## SnZr2C MAX phase
RPBE results
ΔE_f: -0.77 eV per atom

## CrSc3O6 (R-3, No. 148)
PBE0 results
highest zone-centre mode frequency (LO/TO splitting included): 751 cm⁻¹

## ZrGeTe4 (Cmc2_1, No. 36), geometry: r2SCAN-rVV10
DD-r²SCANH results
remark: without spin–orbit coupling, which may invert its bands
calculated VBM–CBM gap: 0.77 eV
lab value: optical gap = 0.5 eV (roughly, an indirect gap, at room temperature, from a Tauc plot, on bulk flakes)

## scheelite-type SrMoO4 (I41/a)
hybrid DFT (HSE06) results
remark: of the electrons alone, at long wavelengths
n: 1.81
refractive index anisotropy (Δn): 0.00132
lab value: refractive index = 1.91 (at 589 nm)